GaIn7TeSe7 in P3m1, No. 156; PET-MAD-S 1.6 (machine-learned potential) (remark: doubtful: it includes the strain energy of another functional's geometry); enthalpy of formation -0.64 eV atom⁻¹
InCuS2 in R3m, No. 160; PBE+D3; enthalpy of formation -0.52 eV atom⁻¹ [observed: InCuS2 (I-42d): formation enthalpy = -221.7 kJ/mol]